First-principles data

compound & symmetry & case & theory & remark & result & measured \\
\hline
CdZn$_5$S$_3$Se$_3$ & P3m1 & - & HSE06@PBE & - & computed band gap 2.11 eV & - \\
AlVGe2 & R3m & at 20 GPa & LDA & - & density of states within about 0.2 eV of the Fermi energy 1.278 states/eV per atom; ⟨v$_F$⟩ 3.049 10⁵ m/s & - \\
chromium titanium niobium nitride (CrTiNbN$_3$) & P$\bar{3}$m1 & +3.6% [0001] uniaxial strain & PBEsol & doubtful & energy relative to the unstrained structure 9.683 meV atom⁻¹ & - \\
Sr2Pd2In & C2/c & +1.6% uniaxial strain along [001] & PBEsol & - & volume per atom 25.0 Å³ per atom & unstrained Sr2Pd2In (C2/c): volume = 25.54 Å³/atom (diffraction) \\
titanium tantalum aluminum carbide (TiTa$_8$AlC$_6$) & P$\bar{6}$m2 & -1% [11$\bar{2}$0] uniaxial strain & PBE & - & unit-cell edge length c 24.74 Å; volumetric mass density 12.71 g/cm³; first-shell Ti bond distance (max.) 3.129 Å; mean transverse strain ε$_{trans}$ 0.278 % & - \\
wurtzite ZnSe & - & +1.5% isotropic strain within the (0001) plane & PBE & - & energy relative to the unstrained structure 4.187 meV atom⁻¹; half-trace of the in-plane stress tensor (compression negative) 1.639 GPa & - \\
ordered Ba$_{0.5}$Sr$_{0.5}$TiO$_3$ & Cm & - & PBE & - & unit-cell parameter a 5.680 Å; unit-cell edge length b 5.659 Å; unit-cell edge length c 8.034 Å; volumetric mass density 5.358 g/cm³; nearest-neighbor distance averaged over all atoms 2.050 Å; ∠(a, c) of the conventional cell 90.35 degrees & - \\
rock-salt ZnO & Fm-3m & - & PBEsol+U & - & highest Γ-point phonon frequency of the simulation cell 515.7 cm-1 & - \\
TaMoSeTe$_3$ & P$\bar{3}$m1 & - & optB88-vdW & doubtful & density of states within about 0.4 eV of the Fermi energy 0.453 states/eV per atom & - \\
antifluorite Li2Se & Fm-3m & - & PBEsol & - & computed band gap 2.81 eV & - \\
yttrium gallium aluminum nitride (Y$_3$Ga$_2$Al$_3$N$_8$) & Cm & fixed Y$_3$Sc$_2$Al$_3$N$_8$ cell & PBEsol & - & nearest-neighbor distance averaged over all atoms 2.124 Å; average Ga-site bond length (6 nearest neighbors) 2.236 Å & - \\
SrSi2 & R-3m & - & PBEsol & - & computed band gap 0.00 eV & SrSi2 (SrSi2 type, P4332): band gap = 0.04 eV (thermal gap from carrier density at 180-300 K, Hall carrier density) \\
LuPdIn intermetallic & P$\bar{6}$2m & -2% isotropic strain within the (0001) plane & PET-MAD-S 1.6 (machine-learned potential) & - & energy relative to the unstrained structure 4.171 meV atom⁻¹; half-trace of the in-plane stress tensor (compression negative) -1.649 GPa & - \\
nickel tungsten oxide (NiWO$_4$) & P2/c & - & PBEsol & - & d$_{min}$(W–first shell) 1.812 Å; first-shell W bond distance (max.) 2.103 Å & - \\
TiSi2-type TiGe$_2$ & - & - & optB88-vdW & - & density of states within about 0.2 eV of the Fermi energy 0.359 states/eV per atom & - \\
TiO2 & Fd-3m & at 4.5 GPa & HSE06 & - & computed direct gap E$_g$,dir 4.854 eV & TiO2 (anatase, I41/amd) at ambient pressure: smallest direct gap = 3.5 eV \\
AgBi$_2$ intermetallic & R$\bar{3}$m & - & revPBE & doubtful & ⟨v$_F$⟩ 10.66 10⁵ m/s & - \\
strontium titanium niobium oxide (Sr$_2$TiNbO$_6$) & P4/mmm & +2.4% biaxial strain in (100), no Poisson relaxation & r2SCAN & - & nearest-neighbor distance averaged over all atoms 2.176 Å; d$_{min}$(Ti–first shell) 2.009 Å; first-shell Ti bond distance (max.) 2.043 Å & - \\
ScBP2 & Amm2 & - & PBEsol & - & volume per atom 15.5 Å³ per atom & - \\
B2NP & C2/m & - & r2SCAN+rVV10 & - & unit-cell parameter a 14.59 Å; unit-cell edge length b 2.824 Å; unit-cell edge length c 5.031 Å; volumetric mass density 2.237 g/cm³; nearest-neighbor distance averaged over all atoms 1.558 Å; ∠(a, c) of the conventional cell 107.5 degrees & - \\
ordered LiTa$_{0.5}$Nb$_{0.5}$O$_3$ & R$\bar{3}$ & at a pressure of 4 GPa & PBE & - & volume change -2.623 % & - \\
La2ScAlO6 & P-6m2 & on the lattice of Y2ScAlO6 & MACE-MPA-0 (machine-learned potential) & - & lowest Γ-point phonon frequency excluding acoustic modes (imaginary reported as negative) 84.53 cm-1 & - \\
lithium bismuth zirconium oxide (LiBiZr$_2$O$_6$) & P4/mmm & fixed LiBiGe$_2$O$_6$ cell & PBE & - & nearest-neighbor distance averaged over all atoms 2.039 Å; average Zr-site bond length (6 nearest neighbors) 1.917 Å & - \\
VTa2NbN4 & P3m1 & - & r2SCAN & - & unit-cell parameter a 3.119 Å; unit-cell edge length c 11.76 Å; volumetric mass density 9.413 g/cm³; nearest-neighbor distance averaged over all atoms 1.936 Å; d$_{min}$(Nb–first shell) 1.984 Å; first-shell Nb bond distance (max.) 2.118 Å & - \\